Computed values

Crystal & Space group & System & Functional & Remark & Result & observed \\
\hline
InAlN2 & #166 & at 3 GPa & PET-OMat-S (machine-learned potential) & - & Tr(κ_L)/3 at 300 K 10.02 W m-1 K-1; in-plane (⊥ c) lattice thermal conductivity at 300 K 9.996 W m-1 K-1; c-axis lattice thermal conductivity at 300 K 10.07 W m-1 K-1; average κ_L at 300 K (isotopically pure) 10.03 W m-1 K-1 & - \\
Ba2AlVO6 & #225 & - & DFT (PBEsol) & doubtful & Tr(κ_L)/3 at 300 K 5.678 W m-1 K-1; average κ_L at 300 K (isotopically pure) 5.692 W m-1 K-1 & - \\
B4 MgO & - & - & PET-OMAD-S (machine-learned potential) & - & Tr(κ_L)/3 at 300 K 87.04 W m-1 K-1; in-plane (⊥ c) lattice thermal conductivity at 300 K 80.07 W m-1 K-1; c-axis lattice thermal conductivity at 300 K 101.0 W m-1 K-1; average κ_L at 300 K (isotopically pure) 95.11 W m-1 K-1 & MgO (Fm-3m): thermal conductivity 52 W/(m K) (300 K, handbook value), thermal conductivity 36 W/(m K) (approximate value), thermal conductivity 40 W/(m K) (298 K) \\
wurtzite BeO & P63mc & - & PET-OMAD-S (machine-learned potential) & - & Tr(κ_L)/3 at 300 K 338.4 W m-1 K-1; in-plane (⊥ c) lattice thermal conductivity at 300 K 344.3 W m-1 K-1; c-axis lattice thermal conductivity at 300 K 326.4 W m-1 K-1; average κ_L at 300 K (isotopically pure) 345.0 W m-1 K-1 & thermal conductivity 2.1 W/(cm K) (ceramic, 98% BeO), thermal conductivity 370 W/(m K) (bromellite, in the basal plane), thermal conductivity 250 W/(m K) (wurtzite, ceramic) \\